Calculations on InAl4P2As3 (space group Imm2) with r²SCAN yield an E_f of -0.61 eV atom⁻¹.

With PBEsol, we obtain for CaRuN3 (space group #63) an E_f of -0.29 eV atom⁻¹.

Calculations on MnCoPd2Pt8 (space group I4mm) with r²SCAN yield an E_f of -0.15 eV atom⁻¹.

With RPA@r²SCAN, we obtain for WAs2 (tungsten diarsenide) (space group #36) an E_f of -0.06 eV atom⁻¹.

With HSE06, we obtain for LiAg4 (space group #71) an E_f of -0.09 eV atom⁻¹.

Calculations on Ti2TaAl (space group #123) with RPA@r²SCAN yield an E_f of -0.20 eV atom⁻¹.

Calculations on Y3Cu4Ge4 (space group #71) with MS-PBEl (remark: doubtful: it includes the strain energy of another functional's geometry) yield an E_f of -0.70 eV atom⁻¹.

With MACE-MPA-0 (machine-learned potential), we obtain for Nb3CoNi2Si3 (space group P3m1) an E_f of -0.21 eV atom⁻¹.

Calculations on MoNbV2C3 (space group R3m) with r²SCAN+SOC (remark: doubtful: it includes the strain energy of another functional's geometry) yield an E_f of -0.45 eV atom⁻¹.

With OFR2, we obtain for SrHg2Sn2 (space group #11) an E_f of -0.35 eV atom⁻¹.

Calculations on B2 NiGa (space group #221) with HSE06 (remark: doubtful: it includes the strain energy of another functional's geometry) yield an E_f of -0.46 eV atom⁻¹. Experimentally, it has a formation enthalpy of -91 kJ/mol, or -0.47 eV/atom (B2).

Calculations on LaCoIn4 (space group Cmcm) with SevenNet-l3i5 (machine-learned potential) yield an E_f of -0.34 eV atom⁻¹.

With r²SCAN-L, we obtain for In3GaSe4 (space group #160) (remark: doubtful: it includes the strain energy of another functional's geometry) an E_f of -0.62 eV atom⁻¹.

Calculations on UNCl (uranium nitride chloride) (space group #129) with HSE06 (remark: doubtful: it includes the strain energy of another functional's geometry) yield an E_f of -2.07 eV atom⁻¹.

With PBEsol, we obtain for Ge2Bi2Se5 (space group #8) an E_f of -0.27 eV atom⁻¹.

With rev-vdW-DF2, we obtain for Zr2HfS4Se2 (space group #8) an E_f of -1.60 eV atom⁻¹.

With AM05, we obtain for Sc8Si4TeSe3 (space group #166) (remark: doubtful: it includes the strain energy of another functional's geometry) an E_f of -1.10 eV atom⁻¹.

With rVV10, we obtain for Ta2ReS4Se2 (space group #156) an E_f of -0.79 eV atom⁻¹.

Calculations on BeCdSiO4 (space group #82) with PBEsol+D3(BJ) (remark: doubtful: it includes the strain energy of another functional's geometry) yield an E_f of -2.38 eV atom⁻¹.

Calculations on cubic titanium(IV) sulfide (space group #227) with PET-OMAD-S+D3(BJ) (machine-learned potential) yield an E_f of -1.46 eV atom⁻¹. Measurements on TiS2 (P-3m1) find a formation enthalpy of -407 kJ/mol (powder, thermochemical tables of Kubaschewski et al.).

With PET-OMat-S (machine-learned potential), we obtain for UCuSb2 (space group #129) an E_f of -0.22 eV atom⁻¹.

Calculations on AgBiS2 (space group R-3m) with SevenNet-0 (machine-learned potential) yield an E_f of -0.24 eV atom⁻¹. As measured, AgBiS2 (phase not stated) has a formation enthalpy of -118.6 kJ/mol, or -0.3073 eV/atom (298 K, EMF).

Calculations on GeMnSe4 (space group #12) with r²SCAN (remark: doubtful: it includes the strain energy of another functional's geometry) yield an E_f of -0.42 eV atom⁻¹.

With HSE06, we obtain for KTiTe2 (space group #160) an E_f of -1.07 eV atom⁻¹.